{"compound": "ZrAgAl", "system": "(001) film, about 11 Å thick (on the ordered crystal's own axes)", "method": "GAM", "calculated bandgap energy [eV]": 0.00}
{"compound": "CaZn3Ge2", "space_group": "C2/m", "system": "(100) surface, 21.5 Å film", "method": "HSE", "calculated bandgap energy [eV]": 0.00}
{"compound": "(10-10)-oriented Y2PtTe surface", "space_group": "R-3m, no. 166", "system": "d_slab = 10.6 Å", "method": "HSE", "calculated bandgap energy [eV]": 0.00}
{"compound": "(001)-oriented LiO surface", "space_group": "Pnma, no. 62", "system": "d_slab = 15.4 Å", "method": "HSE", "calculated bandgap energy [eV]": 3.99, "experiment": "bulk LiO (P63/mmc): optical gap = 3.0 eV (powder, 295 K, UV/Vis diffuse reflectance)"}